Within AM05, chromous orthosilicate (Fddd) (remark: it relaxed far from the starting structure) is found to have a lattice constant a of 5.796 Å, a cell parameter along the b axis of 9.740 Å and a c-axis lattice parameter of 10.597 Å. Experiment gives it a = 5.7, b = 9.585, c = 11.165 Å (diffraction, on the paper's own axes).
barium copper sulfide fluoride (P4/nmm) was studied in HSE06+D3, where its E_f equals -2.3 eV/atom.
Within OFR2, MoSi2-type Hf2Cu (I4/mmm) is found to have a volume of 18 Å3/atom. As measured, it has a volume of 18.64 Å³/atom (diffraction).
Cs2CdSn3Se8 (P212121) was studied in rVV10, where its E_f equals -0.6 eV/atom.
Within revPBE+D3, Re4Si7 (Cm) is found to have an E_f of -0.6 eV/atom.
Within DFT-HSE06, wolframite-type zinc tungsten oxide (on the r2SCAN structure) is found to have a theoretical Eg^dir of 4.44 eV.
Within r2SCANh, α-dicobalt silicate is found to have a B0 of 155 GPa. Experiment gives it a bulk modulus of 147.1 GPa (298 K, isothermal).
Within DFT-r2SCAN, CdI2-type titanium(II) chloride (P-3m1) is found to have a lattice constant a of 3.614 Å and a c-axis lattice parameter of 6.131 Å. In the lab, TiCl2 (P-3m1) shows a = 3.561, c = 5.875 Å.
Within DFT-PBE, barium manganese arsenide (I4/mmm) is found to have a sound velocity, longitudinal of 3.88 km/s, a shear sound velocity of 2.25 km/s and a characteristic Debye temperature Θ of 263 K. Experiment gives it a Debye temperature of 246 K (tetragonal ThCr2Si2-type, calorimetric, low-temperature heat capacity).
MoPt2-type VPt2 was studied in RPBE, where its magnetization M equals 0.0 Bohr magnetons per atom.
Within optB88-vdW, Tl3CuNb2Se12 (P21/c) is found to have a theoretical electronic band gap of 0.9 eV.
Within revPBE, blue vitriol (CuSO4·5H2O) (remark: it relaxed far from the starting structure) is found to have a theoretical electronic band gap of 0.7 eV.
delafossite copper(I) chromite was studied in RPBE, where its volume equals 11 Å3/atom. In the lab, CuCrO2 (R-3m) shows a volume of 10.91 Å³/atom (diffraction).
lanthanum oxysulphate (C2/c) was studied in optB88-vdW, where its sound velocity, longitudinal equals 5.53 km/s, its shear sound velocity equals 2.78 km/s and its characteristic Debye temperature Θ equals 385 K. As measured, it has a Debye temperature of 360 K (powder, calorimetric, common value for Y, La, Eu compounds, ±50 K).
kyawthuite (bismuth antimonate) was studied in revPBE (remark: the highest polar mode's), where its long-wavelength transverse optical (TO) phonon frequency equals 633 1/cm.
Within rVV10, C15 ZrV2 (Fd-3m) is found to have a magnetization M of 0.0 Bohr magnetons per atom.